Calculations on InK3Cl6 in Fm-3m, #225 (at 3 gigapascals) with r²SCAN (remark: doubtful) yield an orientationally averaged effective hole mass (harmonic average) of 1.814 mₑ.

Calculations on Ta2LaCeS2 in P4mm, #99 with SevenNet-l3i5 (machine-learned potential) (remark: without LO-TO splitting) yield a maximum zone-center phonon frequency (no LO-TO splitting) of 225 cm-1.

With PBEsol, we obtain for ZnMgSe2 in P3m1, #156 an elastic constant C13 of 37.14 GPa, an elastic constant C33 of 96.31 GPa and an elastic constant C44 of 15.45 GPa.

With PBEsol, we obtain for Pb2AgCsBr6 in P4/mmm, #123 a volume per atom of 38.7 A^3/atom.

Calculations on TiZr2HfN4 in Cm, #8 with PBE yield a ΔH_f of -1.66 eV/atom.

With PBE, we obtain for SnSiO4 in F222, #22 a lattice parameter a of 5.180 angstrom, a cell parameter along the b axis of 10.17 angstrom, a unit cell dimension c of 16.21 angstrom, a calculated density of 3.280 g/cm^3 and an average nearest-neighbor distance of 1.736 angstrom.

With PBE, we obtain for Nb2Pd3Se8 in Pbam, #55 ((010) plane strained biaxially by -2.4%) a longest center-to-vertex distance in the Se coordination polyhedron of 2.650 angstrom and an out-of-plane strain normal to (010) of 1.486 %.

With PBEsol, we obtain for TeMoS6 in P4/mmm, #123 (at 5 gigapascals) a lattice parameter a of 4.719 angstrom, a unit cell dimension c of 9.504 angstrom, a calculated density of 3.264 g/cm^3, an average nearest-neighbor distance of 2.318 angstrom and a mean S-site bond distance (CN = 2) of 2.365 angstrom.

With LDA, we obtain for ZrBaO2I2 in P4mm, #99 (with the lattice vectors of SrZrO2I2) a theoretical smallest valence-to-conduction band gap at the same k-point of 1.720 eV.

With LDA, we obtain for rhombohedral NbKO3 ((0001) plane strained biaxially by +0.8%) a volume per atom of 12.6 A^3/atom. When unstrained NbKO3 (P4mm) is measured, the volume is 12.98 Å³/atom (diffraction).

Calculations on Ga7P5As2 in R3m (+3% biaxial strain in the (10-10) plane) with PBE yield an energy relative to the unstrained structure of 17.58 meV/atom and a mean in-plane normal stress in the tension-positive convention of 4.263 GPa.

With PBE, we obtain for O3-VNaS2 in R-3m, #166 a ΔH_f of -1.04 eV/atom.

Calculations on TiCd2GeO6 in R3, #146 ((0001) plane strained biaxially by +1%) with SevenNet-0 (machine-learned potential) yield a volume per atom of 12.2 A^3/atom.

With PBEsol, we obtain for SiGe in P-3m1 (remark: doubtful: the gap is so narrow that the bands may be crossed or inverted) a theoretical bandgap energy of 0.06 eV. Experimentally, Si0.5Ge0.5 (alloy, amorphous) has an optical gap of 1.43 eV (film, hydrogenated a-Si,Ge:H, about 50 at.% Ge, magnetron sputtered, Tauc plot).

With PBE+D3(BJ), we obtain for O1-NiO2 ((0001) plane strained biaxially by -0.75%) (remark: doubtful) a unit cell dimension c of 4.422 angstrom.

With r²SCAN, we obtain for ZnHgSeTe in P3m1, #156 a volume per atom of 29.0 A^3/atom.

With MACE-MPA-0 (machine-learned potential), we obtain for Pt8CoFe2Mn in Pmm2, #25 a compression modulus of 236 GPa.

With PBEsol, we obtain for V2MoS6 in P42/mnm a ΔH_f of -0.77 eV/atom.

With PBEsol, we obtain for Ge4SSe2Te in Pm, #6 ((001) plane strained biaxially by +1%) a theoretical smallest valence-to-conduction band gap at the same k-point of 0.742 eV.

With r²SCAN, we obtain for CuKO in I4/mmm, #139 a CBM effective mass of 0.58 mₑ.

Calculations on ZrAl2SrO6 in P4/mmm, #123 (at 4 gigapascals) with PBE yield an orientationally averaged effective hole mass (harmonic average) of 0.788 mₑ.

With PBE+U, we obtain for ZnCrAlO4 in Imma a magnetization M of 0.00 μ_B/atom.

Calculations on Pd2Pt3Fe in Pmmm, #47 with MACE-MPA-0 (machine-learned potential) (remark: without LO-TO splitting) yield a maximum zone-center phonon frequency (no LO-TO splitting) of 196 cm-1.

Calculations on Cu4TlSe3 in P4/mmm, #123 with PBEsol yield a DOS near E_F (about ±0.2 eV) of 0.332 states/eV per atom.